Simulation summary

## La2Mn3Ir3Ge4 [P2/m], -1.5% biaxial strain in the (001) plane
DFT (PBEsol) results
volume: 16.5 A^3/atom

## PbSnO2 [No. 99], biaxial ε_∥ = +3.6%, (001) plane
r²SCAN+rVV10 results
volume: 18.7 A^3/atom

## BAl5N6 [R3]
SevenNet-l3i5 (machine-learned potential) results
volume: 9.8 A^3/atom

## LaBiAl2O6 [No. 132]
DFT (PBEsol) results
volume: 10.7 A^3/atom

## osbornite (TiN)
r2SCAN meta-GGA results
volume: 9.5 A^3/atom
observed: volume 9.49 Å³/atom (diffraction)

## SnSiSb2 [No. 123]
MACE-MPA-0 (machine-learned potential) results
volume: 24.1 A^3/atom

## LaYCo4P4 [No. 12], in the ferromagnetic phase
DFT (PBE) results
volume: 14.6 A^3/atom

## Ti4MoCN4 [No. 160]
PW91 results
volume: 9.8 A^3/atom